Computed values

| formula | space group | case | theory | remark | calculated direct gap E$_g$,dir [eV] | lab value |
|---|---|---|---|---|---|---|
| tetragonal HfZr$_3$S$_8$ (hafnium zirconium sulfide) | No. 115 | - | PBE0@PBE | - | 2.634 | - |
| orthorhombic boron nitride | No. 42 | (010) in-plane biaxial strain of +1.5% | GW (G0W0@PBE) | - | 6.064 | BN (hexagonal (h-BN), P63/mmc): smallest direct gap 6.45 eV (film, doped, 300 K, photocurrent excitation spectroscopy) |
| Ba2ZrTiO6 | P4/mmm | - | PBE | - | 1.937 | - |
| Sb$_2$SeTe$_2$ | - | 2D sheet, in-plane ε$_{xx}$ = ε$_{yy}$ = -0.5% | GLLB-SC | doubtful | 1.559 | - |
| AlNbO4 | Cmmm | +3% uniaxial strain along [001], other dimensions held | HSE06@PBE | - | 3.590 | - |
| orthorhombic Ba$_2$InSbS$_5$ | No. 36 | fixed Ba$_2$InSbSe$_5$ cell | HSE06@PBE | - | 2.407 | - |
| monoclinic sodium hydroxide | - | (010) in-plane biaxial strain of +0.75% | GW (G0W0@PBE) | - | 5.858 | - |
| tetragonal NaBrF | No. 139 | at 3 GPa | rSCAN | - | 1.259 | - |
| InAlP2 | P-4m2 | - | B3PW91 | - | 2.792 | In0.5Al0.5P (zincblende random alloy, F-43m): smallest direct gap 2.6 eV (film, low-temperature optical absorption) |
| LaCuTi2O6 | P4/mmm | - | PBE | - | 1.341 | - |
| layered hexagonal aluminum nitride | - | at 10 GPa | HSE06@PBE | - | 5.086 | AlN (F-43m): smallest direct gap 5.93 eV (film, spectroscopic ellipsometry) |
| trigonal CdZnS$_2$ (cadmium zinc sulfide) | No. 156 | - | HSE06@PBE | - | 2.429 | - |